sX-LDA predicts that monoclinic RuPd2NiSi4 (No. 6) has a calculated band-gap energy of 0.00 eV. vdW-DF-C09 predicts that BaAl4 (I4/mmm) (+1.5% biaxial strain in the (001) plane) has a frequency of the lowest Γ-point optical mode (negative values denote imaginary frequencies) of 60.13 cm⁻¹. vdW-DF3-opt2 gives rhombohedral SbAlO3 (No. 160) a m_e* of 0.40 m0. DFT-r2SCAN gives Mg3P2O8 (Cmce) a maximum first-shell P–neighbour separation r_max of 1.592 Å. DFT-HSE06 gives V4CdO10 (Amm2) (remark: doubtful) a calculated band-gap energy of 1.92 eV. DFT-r2SCAN predicts that NaInAsH (P63mc) has a formation energy per atom of -0.38 eV atom⁻¹. MACE-MPA-0 (machine-learned potential) predicts that Ti5Ga2C3 (R-3m) has a volume of 13.0 Å^3/atom. PET-OMat-S (machine-learned potential) predicts that tetragonal Ni2PdCuIn8 (No. 89) has a c44 of 12.49 GPa, a Poisson's ratio (Hill) of 0.397, an isotropic aggregate V_P of 3.300 km/s, a transverse sound velocity v_t of the polycrystalline aggregate of 1.364 km/s and a θ_D from elastic constants of 170.3 K. As measured, unstrained Zn2GeO4 (R-3) has a highest zone-centre phonon of 802 cm⁻¹ (micro-Raman). DFT-PBEsol gives rhombohedral zinc germanate (No. 148) (-3% uniaxial strain along [0001], other dimensions held) (remark: without LO-TO splitting) an ω_max(Γ) of 794 cm⁻¹. DFT-r2SCAN gives orthorhombic Y3TaO7 (No. 63) (-1% biaxial strain in the (010) plane) a unit cell dimension a of 7.336 Å, a lattice parameter b of 10.57 Å, a c-axis lattice parameter of 7.397 Å, a density of 6.483 g cm⁻³, an avg. NN distance r_NN of 2.086 Å and a minimum first-shell coordination distance d_min of Ta of 1.972 Å. DFT-PBEsol gives cubic TiPtPb (No. 216) a formation energy per atom of -0.51 eV atom⁻¹. rev-vdW-DF2 gives rhombohedral Cu2NbVO6 (No. 146) (-4.5% uniaxial strain along [0001]) a calculated minimum direct band gap of 0.776 eV. DFT-PBEsol gives tetragonal V4Co5Sb5 (No. 82) a formation energy per atom of -0.31 eV atom⁻¹. DFT-r2SCAN gives L11 PtCu (No. 166) (-0.8% biaxial strain in the (10-10) plane) a DOS near E_F (about ±0.2 eV) of 0.393 states/eV per atom, an average band velocity magnitude at E_F of 7.911 10⁵ m/s, an elastic strain energy of 2.133 meV per atom and an average in-plane stress (σ_xx + σ_yy)/2 (tensile > 0) of -2.983 GPa. DFT (LDA) predicts that tetragonal Ni2AuZn (No. 139) has an average band velocity magnitude at E_F of 2.921 10⁵ m/s. DFT-PBEsol predicts that tetragonal AgCu (No. 123) (+2% uniaxial strain along [100]) has a DOS near E_F (about ±0.2 eV) of 0.285 states/eV per atom, an average band velocity magnitude at E_F of 11.77 10⁵ m/s and an elastic strain energy of 1.312 meV per atom. DFT-PBEsol gives TaW5Nb (Fmm2) a volume of 16.1 Å^3/atom. WC predicts that orthorhombic HfNiGe2 (No. 31) (-1.5% biaxial strain in the (100) plane) has a DOS near E_F (about ±0.2 eV) of 0.397 states/eV per atom. DFT (LDA) predicts that tetragonal Al2Ni (No. 141) has a DOS near E_F (about ±0.2 eV) of 0.418 states/eV per atom. GAM predicts that HfCuGa2 (Cmcm) (remark: doubtful: it includes the strain energy of another functional's geometry) has a formation energy per atom of -0.39 eV atom⁻¹. DFT (LDA) gives rhombohedral ordered Cd0.25Zn0.75Se0.5Te0.5 (No. 160) a hole conductivity effective mass (directional harmonic mean) of 0.164 m0. HSE12s gives tetragonal Sc4Hf2TlIn (No. 123) (+0.75% biaxial strain in the (001) plane) a calculated band-gap energy of 0.00 eV. TM gives WP2 (Cmc21) a DOS near E_F (about ±0.2 eV) of 0.180 states/eV per atom. DFT-r2SCAN predicts that rhombohedral Sc2AsS (No. 166) has a formation energy per atom of -1.90 eV atom⁻¹. DD-r2SCANH gives monoclinic C6H14O5 (No. 5) (at 6 GPa) a calculated minimum direct band gap of 9.989 eV. DFT-r2SCAN predicts that MgGe2O5 (P-1) has a density of 5.116 g cm⁻³, an avg. NN distance r_NN of 1.817 Å, a unit cell dimension a of 5.078 Å, a lattice parameter b of 5.496 Å, a c-axis lattice parameter of 6.729 Å and a mean bond length between the Mg site and its 7 nearest neighbours of 2.234 Å. PET-OMat-S (machine-learned potential) gives monoclinic Pd4AgAu2 (No. 12) a formation energy per atom of -0.08 eV atom⁻¹. DFT-PBEsol gives tetragonal Sr2Pd4Si3 (No. 119) (remark: doubtful) a DOS near E_F (about ±0.2 eV) of 0.711 states/eV per atom. vdW-DF3-opt1 predicts that trigonal ordered CuCNTe0.5Se0.5 (No. 156) has a calculated minimum direct band gap of 1.029 eV. PBEsol+DMFT gives rhombohedral C6H18Cr2N12 (No. 148) (-0.8% uniaxial strain along [1-100]) a max. long-lived d moment (PM state) of 3.101 Bohr magnetons and a maximum instantaneous local moment of a d shell of 3.257 Bohr magnetons. DFT-HSE06 gives InGa2AlAs4 (I-4) (on the lattice of InGa2AlP4) an avg. NN distance r_NN of 2.389 Å and a mean bond length between the As site and its 4 nearest neighbours of 2.413 Å. DFT-r2SCAN predicts that hexagonal Mn3Pt (No. 194) has a DOS near E_F (about ±0.2 eV) of 0.478 states/eV per atom.